At the PBE+D3 level, zinc-blende InSb (F-43m) (-1% uniaxial strain along [111]) shows a computed band gap of 0.00 eV. As measured, unstrained InSb (sphalerite, F-43m) has a band gap of 0.17 eV (300 K, direct). According to PET-OMat-S (machine-learned potential), LiPdGaF₆ (P-31c, No. 163) (-1% biaxial strain in the (0001) plane) has a strain energy of 0.779 meV per atom and a mean biaxial stress (tension positive) of -1.055 GPa. At the PET-OMAD-S (machine-learned potential) level, BaCaZr₂O₆ (P4/mmm, No. 123) shows a mean atomic volume of 14.2 Å^3/atom. According to rev-vdW-DF2, W₂Ti₂STe₇ (Cm, No. 8) has a mean atomic volume of 25.3 Å^3/atom. At the r²SCAN level, Nb (Im-3m, No. 229) shows a mean atomic volume of 18.3 Å^3/atom. Experiment gives it a volume of 18.07 Å³/atom (diffraction). At the AM05 level, L12 AuCu₃ (+1% uniaxial strain along [001]) (remark: without LO-TO splitting) shows a highest optical phonon frequency at Γ of 259 1/cm. According to GGA-PBEsol, KLaSn₂O₆ (P4/mmm, No. 123) (remark: doubtful) has a direction-averaged hole mass m_h (harmonic mean) of 1.998 m₀. At the GGA-PBE level, CaCoTlIn₃ (Pmma, No. 51) shows a formation energy from the elements of -0.11 eV per atom. According to TASK, BeZnS2 (I-42d) has a direction-averaged hole mass m_h (harmonic mean) of 0.493 m₀. According to GGA-PBEsol, fcc Zr has a mean atomic volume of 22.7 Å^3/atom. In experiments on Zr (Im-3m), the volume is 23.72 Å³/atom (diffraction). According to revPBE, 2H-InAs (remark: without LO-TO splitting) has a highest optical phonon frequency at Γ of 198 1/cm. Experiment gives InAs (P63mc) a highest zone-centre phonon of 217.2 cm⁻¹ (nanostructure, 78 K, Raman scattering). According to MACE-MPA-0 (machine-learned potential), KLi₂CuO₂ (I4mm, No. 107) has a bulk elastic modulus of 46 GPa. At the LDA level, MgCr4S8 (R3m) (+4.5% uniaxial strain along [11-20]) shows an average DOS within approximately ±0.4 eV of the Fermi level of 0.423 states/eV per atom, a spin polarisation of the electronic states near the Fermi level of 87.54 % and a largest single-site spin moment (m_max) of 3.054 μ_B. At the PET-MAD-S 1.6 (machine-learned potential) level, ZrTaSiGe (Pm, No. 6) shows a lowest zone-center optical phonon frequency (negative if imaginary) of 93.67 1/cm. At the PBE+U level, La₂FeAlO₆ (P4/mmm, No. 123) (remark: doubtful) shows a largest single-site spin moment (m_max) of 4.190 μ_B. According to GGA-PBEsol, B19 MoIr (Pmma, No. 51) has an average DOS within approximately ±0.2 eV of the Fermi level of 0.661 states/eV per atom, an average v_F of 5.543 10⁵ m/s, a ħω_p (directional average) of 6.948 eV and a direction-averaged resistivity scaling figure of merit (ρ_0λ) of 6.709 10⁻¹⁶ Ω m². According to SevenNet-l3i5 (machine-learned potential), Cu₂SiO₃ (Cmc2₁, No. 36) has a formation energy from the elements of -1.45 eV per atom. At the PET-MAD-S 1.6 (machine-learned potential) level, Al2PSb (P3m1) (remark: without LO-TO splitting) shows a highest optical phonon frequency at Γ of 404 1/cm. According to PBE+D3(BJ), cuprite (Cu₂O) has a G_VRH of 4.89 GPa, an E_VRH of 14.46 GPa, an elastic stiffness c11 of 124.1 GPa, an elastic stiffness c12 of 111.7 GPa and an elastic stiffness c44 of 4.17 GPa. Measurements on it find a shear modulus of 10.3 GPa (single crystal, ultrasonic), a Young's modulus of 30.12 GPa (cuprite, 293 K), a C11 of 126.1 GPa (cuprite, 293 K), a C12 of 100.3 GPa (pulse-echo) and a C44 of 13.6 GPa (cuprite, 293 K). According to PET-OMat-S (machine-learned potential), Nb₅MoN₆ (P-6m2, No. 187) has a mean atomic volume of 11.0 Å^3/atom. According to GGA-PBEsol, RuCoSi2 (P4/mmm) (+1.5% biaxial strain in the (001) plane) has an out-of-plane strain normal to (001) of -0.931 %. At the HSE level, InAlN₂ (P3m1, No. 156) shows a computed band gap of 2.09 eV. Experimentally, Al0.5In0.5N (alloy, wurtzite, P63mc) has an optical gap of 2.56 eV (film, sputtered on sapphire, degenerate n-type 10^20-10^21 cm-3, Burstein-Moss shifted). At the GGA-PBE level, RuNiGeSi (P2₁, No. 4) (+1% uniaxial strain along [010]) shows a strain energy of 0.584 meV per atom and a uniaxial stress (+ tensile, − compressive) of 1.525 GPa. According to GGA-PBE, InScAlN₃ (Cm, No. 8) (on the lattice of InGaAlN3) has a direction-averaged hole mass m_h (harmonic mean) of 1.507 m₀.